Simulation summary

With WC, we obtain for C40 Al₂W a cell volume per atom of 15.3 Å3/atom. With rVV10, we obtain for MoTi₃ (Cmcm) (remark: doubtful: the average over energy may be far from the value at the Fermi level itself, and can even change the other way) a mean density of states in a window of roughly ±0.2 eV centred on EF of 1.468 states/eV per atom. Calculations on BaGe₃O₄ (P6̄2c) ((101̄0) in-plane biaxial strain of +2.4%) with mBEEF yield a calculated minimum direct band gap of 2.824 eV. Calculations on VGa₃O₇ (R3m) with RPA@r²SCAN yield a formation energy from the elements of -2.15 eV per atom. With DFT (PBEsol), we obtain for CeNF (R3̄m) (same cell size and shape as ThNF) a c13 of 39.74 GPa, a c33 of 56.96 GPa, a c44 of 55.37 GPa, a Poisson's ratio (Voigt–Reuss–Hill average) of 0.218, a longitudinal sound velocity vl (polycrystalline) of 4.330 km s⁻¹ and a transverse sound velocity vt of the polycrystalline aggregate of 2.600 km s⁻¹. With hybrid DFT (HSE06), we obtain for orthoenstatite-type magnesium metagermanate ((001) in-plane biaxial strain of -1.5%) a CBM effective mass of 0.39 m₀. With DFT (PBEsol), we obtain for AlNbO₄ (aluminum orthoniobate) (Cmcm) a cell volume per atom of 11.8 Å3/atom. Calculations on RhIr₂Se₈ (P1̄) with rMS-RPBEl (remark: doubtful: it includes the strain energy of another functional's geometry) yield a formation energy from the elements of -0.21 eV per atom. With DFT (r2SCAN), we obtain for BiAg₆Au₂ (Immm) (under 3 GPa) a cell volume per atom of 18.3 Å3/atom. Calculations on GaInSTe (Ima2) (under 4.5 GPa) with HISS+SOC yield a calculated energy band gap of 0.44 eV. With DFT (PBEsol), we obtain for ordered Cd₀.₅Zn₀.₅S (P4̄m2) ((110) in-plane biaxial strain of -0.8%) a strain component in the direction normal to (110) of 1.083 %. With v2-sregTM, we obtain for In₅IrYb (P4/mmm) a mean density of states in a window of roughly ±0.2 eV centred on EF of 0.360 states/eV per atom. Calculations on Pb₅S₂I₆ (C2/m) with DFT-LDA yield a hole eff. mass (directional harmonic avg.) of 0.754 m₀. Calculations on TlHg₂LiTe₄ (P1) with DFT-LDA (remark: doubtful: it includes the strain energy of another functional's geometry) yield an energy relative to the I4̄2m ordering of 1.538 meV/atom. Calculations on Sr₂Nb₂O₇ (strontium pyroniobate) (C2/m) with DFT (r2SCAN) yield a formation energy from the elements of -3.18 eV per atom. With WC, we obtain for Ga₅FeTa (P4/mmm) a cell volume per atom of 15.3 Å3/atom. Calculations on Sn₂HfGeO₈ (Cmmm) with DFT (r2SCAN) yield a bulk modulus B0 of 220 GPa. Calculations on CuCoNiIr (P3m1) with DFT (PBEsol) yield a mean density of states in a window of roughly ±0.2 eV centred on EF of 1.056 states/eV per atom, a mean Fermi speed of 2.841 10⁵ m/s, a spin polarisation near the Fermi level of -32.80 % and a max. atomic spin moment ms of 1.802 μB. Calculations on Ta2NbW2Mo4 (C2/m) with PET-OMAD-S (machine-learned potential) (remark: without LO-TO splitting) yield a highest-frequency Γ mode without LO–TO splitting of 250 cm⁻¹. With DFT (r2SCAN), we obtain for SrSbAsO₆ (P3̄1m) a formation energy from the elements of -2.02 eV per atom. Calculations on Mg₂CdSSe₂ (Imm2) with DFT (PBEsol) yield a hole eff. mass (directional harmonic avg.) of 0.495 m₀. With DFT (PBEsol), we obtain for CuPtSr₂ (P6₃/mmc) ((0001) in-plane biaxial strain of +1.5%) a cell volume per atom of 31.7 Å3/atom. With DFT (PBEsol), we obtain for PbFe₇ (I4/mmm) a mean density of states in a window of roughly ±0.2 eV centred on EF of 0.767 states/eV per atom, a spin polarisation near the Fermi level of -19.35 %, a G_Hill of 68.99 GPa, a modulus of elasticity (Hill average) of 182.7 GPa, a c11 of 283.0 GPa and a c12 of 78.76 GPa. Experimentally, SrRuO3 (Pnma) at ambient pressure has an ordered moment of 1.4 μB (for Ru, neutron powder diffraction). With BEEF-vdW, we obtain for tetragonal perovskite monostrontium ruthenate (I4/mcm) (under 4.5 GPa) a mean density of states in a window of roughly ±0.2 eV centred on EF of 0.372 states/eV per atom, a spin polarisation near the Fermi level of -53.20 % and a max. atomic spin moment ms of 1.384 μB. With hybrid DFT (HSE06), we obtain for URhGa5 (P4/mmm) a cell volume per atom of 17.8 Å3/atom. As measured, unstrained HfSe2 (1T, P-3m1) has a smallest direct gap of 2.02 eV (reflectivity). With evGW@r²SCAN, we obtain for 1T-hafnium(IV) selenide (+2.25% shear, axes [112̄0] and [11̄00]) a calculated minimum direct band gap of 2.540 eV. With hybrid DFT (HSE06), we obtain for Ni₂CaSb₂ (C2/m) a mean density of states in a window of roughly ±0.2 eV centred on EF of 0.350 states/eV per atom. Calculations on Ag5Au2 (I4/mmm) (-2% biaxial strain in the (100) plane) with DFT (r2SCAN) yield a unit-cell parameter c of 28.63 Å, a ρ_calc of 13.02 g cm⁻³, a mean distance to the closest neighbouring atom of 2.825 Å, a minimum distance from Au to its nearest neighbors of 2.825 Å, a maximum distance from Au to its first-shell neighbors of 2.943 Å and a strain component in the direction normal to (100) of 2.128 %. Calculations on CsGaCdCl6 (P312) with PET-OMAD-S (machine-learned potential) yield a cell volume per atom of 31.2 Å3/atom. Calculations on SnIn₅Sb₂AsTe (P1) with AM05 (remark: doubtful: it includes the strain energy of another functional's geometry) yield a formation energy from the elements of -0.12 eV per atom. Calculations on Pt₅Rh (P4/mmm) ((001) in-plane biaxial strain of +1.5%) with DFT (PBEsol) yield a calculated energy band gap of 0.00 eV. With HSE06+D3, we obtain for AsCl₃ (butter of arsenic) (R3̄) (under 3 GPa) a calculated minimum direct band gap of 4.648 eV.